Computed values

GGA-PBEsol gives cubic Ru3Pd (Pm-3m) an energy of formation of 0.23 eV/atom.
GGA-PBE gives trigonal Ti2TaC3 (P-3m1) (remark: doubtful: it includes the strain energy of another functional's geometry) an energy of formation of -0.88 eV/atom.
GGA-PBEsol gives tetragonal SnSi5 (I-4m2) an energy of formation of 0.09 eV/atom.
MS2 predicts that cubic ScAu2Al (Fm-3m) (remark: doubtful: it includes the strain energy of another functional's geometry) has an energy of formation of -0.76 eV/atom.
GGA-PBEsol gives hexagonal HfGeN2 (P-6m2) an energy of formation of -0.47 eV/atom.
r²SCAN gives scheelite-type SrMoO4 (I41/a) (remark: doubtful: it includes the strain energy of another functional's geometry) an energy of formation of -2.79 eV/atom. In the lab, SrMoO4 (I41/a) shows a formation enthalpy of -1559 kJ/mol (tetragonal).
AM05 predicts that trigonal GaBPSb (P3m1) has an energy of formation of -0.03 eV/atom.
GGA-PBE predicts that D022 titanium trialuminide (I4/mmm) has an energy of formation of -0.41 eV/atom. Experiment gives it a formation enthalpy of -34 kcal/mol.
revPBE gives tetragonal WGeSi (I4mm) an energy of formation of -0.08 eV/atom.
LDA predicts that tetragonal TiHfCO (P4/mmm) has an energy of formation of -1.92 eV/atom.
GGA-PBEsol predicts that tetragonal CsO2 (I4/mmm) has an energy of formation of -0.85 eV/atom. In the lab, CsO2 (I4/mmm) shows a formation enthalpy of -286.2 kJ/mol (single crystal, 298 K).
PET-OMAD-S (machine-learned potential) predicts that trigonal ordered Ta0.5Nb0.5C (P-3m1) has an energy of formation of -0.35 eV/atom.
rSCAN predicts that tetragonal TaRuRhAl (P4mm) (remark: doubtful: it includes the strain energy of another functional's geometry) has an energy of formation of -0.71 eV/atom.
GGA-PBEsol predicts that Zr2VCN2 (I4mm) (remark: doubtful) has an energy of formation of -1.25 eV/atom.
RPBE predicts that WHfN2 (P-6m2) has an energy of formation of -0.69 eV/atom.
GGA-PBE gives cubic triniobium tin an energy of formation of -0.17 eV/atom. Measurements on NbSn0.3333 (alloy, Pm-3n) find a formation enthalpy of -21.59 kJ/mol (298 K, Knudsen effusion mass spectrometry at high temperature).